Q: What does GGA-PBEsol give for CsGdTe4 in P4/nbm, no. 125 (remark: doubtful)?
A: The maximum site-projected spin moment is 6.962 Bohr magnetons.

Q: What does HSE12s give for the (11-20) surface of RbAmO2F2 in R-3m, no. 166 (thickness t = 4.2 Å)?
A: The maximum site-projected spin moment is 3.510 Bohr magnetons.

Task: estimate the r²SCAN result for Si on the B site in BaB2VO6 in R-3, no. 148 (1 in every 8 substituted) (remark: doubtful: the run may have ended in a false, metastable or unconverged electronic or spin state).
Answer: maximum site-projected spin moment 1.365 Bohr magnetons

Task: estimate the HISS result for La2NiO4 in Cmce.
Answer: maximum site-projected spin moment 1.716 Bohr magnetons
When La2NiO4 (Cmce) is measured, the ordered moment is 1.7 μB (for Ni, roughly, by neutron diffraction).